DFT results

r²SCAN+D3(BJ)-ATM predicts that Mg2Cd2CaZnO6 (space group Cm) has an electron effective mass of 0.29 m₀.

MACE-MPA-0 (machine-learned potential) predicts that Li2SrTaNbO7 (space group I4mm) (-1% uniaxial deformation along [001]) has a V/N of 12.3 Å³/atom.

PET-OMat-S+D3(BJ) (machine-learned potential) predicts that In2Ga2AsSb3 (space group Cm) (+0.5% (001) biaxial strain) has a V/N of 30.4 Å³/atom.

EDIP (force field) predicts that 14H-SiC (space group P3m1) (+1.5% (10-10) biaxial strain) has a strain energy E_s of 6.990 meV atom⁻¹ and a mean in-plane stress σ_∥ (positive = tensile) of 7.062 GPa.

WC gives a sheet of SnSeTe (remark: doubtful) an electron work function of 5.31 eV.

GGA-PBEsol predicts that RhPb2 (space group I4/mcm) has a D_calc of 13.25 g cm⁻³, an average nearest-neighbor distance of 2.886 Å, a cell length a of 6.677 Å, a lattice constant c of 5.816 Å and a mean bond length between the Rh site and its 10 nearest neighbours of 2.891 Å. In the lab, it shows a = 6.651 Å (CuAl2 type, X-ray diffraction).

GGA-PBE predicts that Ga3AlO6 (space group Cm) (2 GPa) has a cell length a of 12.31 Å, a cell length b of 3.046 Å, a lattice constant c of 5.806 Å, a D_calc of 5.211 g cm⁻³, an average nearest-neighbor distance of 1.847 Å and a shortest Al–X distance (X in the first shell) of 1.786 Å.

GGA-PBEsol predicts that Sr2TiRuO6 (space group P4/mmm) (+0.8% (001) biaxial strain) (remark: doubtful) has a net magnetic moment μ of 0.05 μB/atom.

GGA-PBE gives In2Al3BN6 (space group P3m1) a V/N of 11.6 Å³/atom.

revPBE gives W3Ge2Si4 (space group I4/mmm) (+0.75% (001) biaxial strain) a theoretical VBM–CBM gap of 0.00 eV.

GGA-PBE predicts that a free-standing 2D crystal of SnCdSe2 (uniaxial strain of +3% parallel to the shortest primitive vector) has an electron effective mass of 0.35 m₀.

PET-OMat-S (machine-learned potential) predicts that C14 Laves phase TiFe2 (space group P63/mmc) has a formation energy from the elements of -0.29 eV/atom. As measured, it has a formation enthalpy of -81.6 kJ/mol (at 298 K, by solution calorimetry).

PET-OMat-S (machine-learned potential) predicts that SnZnSeTe (space group Pm) has a G_Hill of 11.09 GPa, a Hill-averaged Young's modulus of 27.36 GPa, a ν_VRH of 0.234, a polycrystalline longitudinal elastic wave velocity v_l of 2.474 km s⁻¹, a S-wave velocity of the polycrystalline material of 1.458 km s⁻¹ and a Debye temperature from elastic wave velocities of 153.0 K.

r²SCAN gives WMo (space group Cmme) ((001) biaxial strain, ε_∥ = +1.6%, ε_⊥ = 0) a N(E) within ~0.2 eV of E_F of 0.489 states/eV per atom, a strain energy E_s of 16.07 meV atom⁻¹ and a mean in-plane stress σ_∥ (positive = tensile) of 9.887 GPa.

GGA-PBEsol predicts that CaAuAs (space group P63/mmc) (+1% biaxial strain in the (10-10) plane) has a V/N of 22.1 Å³/atom.

PET-MAD-S 1.6 (machine-learned potential) gives InBPSb (space group P3m1) a V/N of 21.7 Å³/atom.